Calculated properties

| crystal | symmetry | system | method | remark | result | lab value |
|---|---|---|---|---|---|---|
| cubic aluminum orthovanadate | Fd-3m | - | r2SCAN meta-GGA | - | mean atomic volume 10.9 A^3/atom | - |
| Mg3SSe2 | Immm | +1% biaxial strain in the (001) plane | HSE06 hybrid DFT | - | calculated lowest direct band-gap energy E_dir 2.949 eV | - |
| tetragonal Br2 Cl2 Cs2 Pb1 | I4/mmm | - | DFT (PBEsol) | - | mean atomic volume 40.0 A^3/atom | - |
| orthorhombic Cd4 S1 Se1 Te2 | Amm2 | - | PET-OMAD-S (machine-learned potential) | - | E_f -0.46 eV/atom | - |
| monoclinic lithium metathiogermanate | Cc | - | HSE06 hybrid DFT | - | mean atomic volume 20.3 A^3/atom | - |
| LiZnBiF6 | P3 | - | SevenNet-0 (machine-learned potential) | - | Hill-averaged shear modulus GH 19.40 GPa; Young's modulus E in the Hill approximation 47.45 GPa; elastic constant C11 65.93 GPa; elastic constant C12 25.72 GPa; elastic constant C13 11.39 GPa; elastic constant C33 40.52 GPa | - |
| Ti3VC2N2 | Cmmm | - | r2SCAN-L | - | mean atomic volume 9.5 A^3/atom | - |
| SnPb3STe3 | Pmm2 | - | B3LYP | doubtful | calculated lowest direct band-gap energy E_dir 1.170 eV | - |
| Cu2GeTe3 | Imm2 | -2% biaxial strain in the (010) plane | r2SCAN meta-GGA | without LO-TO splitting | ω_max(Γ) 223 1/cm | - |
| GaAl2N3 | I-4m2 | at 6 GPa | DFT-LDA | - | mean atomic volume 10.4 A^3/atom | - |
| PbMgSSe | P-4m2 | on the lattice of CdMgSSe | r2SCAN meta-GGA | - | avg. NN distance rNN 2.467 angstrom; ⟨d⟩ from the Pb site to its 4 NNs 2.748 angstrom | - |
| YLu3B4 | Cm | - | WC | - | electronic DOS in a window of about ±0.4 eV centered on the Fermi energy 0.610 states/eV per atom | - |
| rhombohedral Cd4 S2 Se1 Te1 | R3m | - | r2SCAN meta-GGA | - | mean atomic volume 28.5 A^3/atom | - |
| CsSnFBr2 | P21/m | at 1.5 GPa | DFT (PBEsol) | - | calculated lowest direct band-gap energy E_dir 2.692 eV | - |
| monoclinic H2 Se3 Te1 Y2 | Pm | - | PET-OMAD-S+D3(BJ) (machine-learned potential) | - | mean atomic volume 23.1 A^3/atom | - |
| MnCr2S4 | P-1 | on the lattice of MnCr2Se4 | HSEsol | doubtful | net magnetization 0.00 μ_B/atom | unstrained MnCr2S4 (spinel, Fd-3m): saturation moment per atom = 0.186 μB (low temperature, canted Mn sublattice) |
| tetragonal Al1 Co2 Si1 | P4/mmm | - | HSE06 hybrid DFT | - | electronic DOS in a window of about ±0.2 eV centered on the Fermi energy 0.193 states/eV per atom; spin polarization around the Fermi energy 27.20 %; Hill-averaged shear modulus GH 118.6 GPa; Young's modulus E in the Hill approximation 298.9 GPa; elastic constant C11 378.7 GPa; elastic constant C12 104.4 GPa | - |
| rhombohedral Ag1 Sc3 Se8 Y2 | R3m | - | BEEF-vdW | - | mean atomic volume 27.8 A^3/atom | - |
| trigonal As2 F2 O6 Ti1 | P-3 | - | SevenNet-0+D3(BJ) (machine-learned potential) | - | mean atomic volume 14.4 A^3/atom | - |
| tetragonal Cl5 Fr2 O1 W1 | I4mm | - | r2SCAN+SOC | - | calculated bandgap energy 0.00 eV | - |
| orthorhombic Au1 B2 Zr2 | Cmmm | - | DFT (PBEsol) | - | compression modulus 174 GPa | - |
| orthorhombic Cd3 Mg1 S3 Te1 | Pmn2_1 | - | r2SCAN meta-GGA | - | E_f -0.93 eV/atom | - |
| tetragonal Li1 N2 Ta1 | I-42d | - | revTPSS | - | mean atomic volume 12.9 A^3/atom | - |
| Mg3BN3 | P4/mmm | -1.2% uniaxial strain along [001] | r2SCAN meta-GGA | - | lowest zone-center optical phonon frequency (negative if imaginary) 152.6 1/cm; lattice thermal conductivity at 300 K, averaged over x, y and z 16.50 W m⁻¹ K⁻¹; phonon thermal conductivity κph in the plane normal to c at 300 K 19.48 W m⁻¹ K⁻¹; mean phonon thermal conductivity κph at 300 K, excluding phonon-isotope scattering 17.04 W m⁻¹ K⁻¹ | - |
| BaSrAsI | R3m | -1.6% biaxial strain in the (11-20) plane | vdW-DF2 | - | mean atomic volume 40.8 A^3/atom | - |
| tetragonal bismuth oxyselenide | I4/mmm | biaxial ε∥ = +1%, (100) plane | DFT (PBEsol) | - | mean atomic volume 18.5 A^3/atom | unstrained Bi2O2Se (I4/mmm): volume = 18.49 Å³/atom (diffraction) |
| rhombohedral Mg1 S1 Se1 Zn1 | R3m | under biaxial strain of -2.4% in the (10-10) plane, other dimensions fixed | DFT-LDA | - | strain energy 12.13 meV atom⁻¹; half-trace of the in-plane stress tensor (compression negative) -3.811 GPa | - |
| YLiGa | P63/mmc | at 4 GPa | HSE06 hybrid DFT | - | calculated bandgap energy 0.00 eV | - |
| rhombohedral Ba1 Ca2 O6 Se1 | R-3 | biaxial ε∥ = -2%, (0001) plane | HSE06 hybrid DFT | - | calculated lowest direct band-gap energy E_dir 5.085 eV; strain energy 9.048 meV atom⁻¹; half-trace of the in-plane stress tensor (compression negative) -5.285 GPa | - |
| trigonal Li1 Mg1 Na1 Se2 | P3m1 | - | r2SCAN meta-GGA | - | lattice thermal conductivity at 300 K, averaged over x, y and z 2.750 W m⁻¹ K⁻¹; phonon thermal conductivity κph in the plane normal to c at 300 K 3.424 W m⁻¹ K⁻¹; c-axis phonon thermal conductivity κph at T = 300 K 1.401 W m⁻¹ K⁻¹; mean phonon thermal conductivity κph at 300 K, excluding phonon-isotope scattering 2.792 W m⁻¹ K⁻¹ | - |
| Sn5Si3 | P-43m | - | HSE06 hybrid DFT | - | calculated lowest direct band-gap energy E_dir 0.407 eV | - |
| tetragonal Ca2 P1 | I4_1/amd | - | GAM | - | E_f -0.44 eV/atom | - |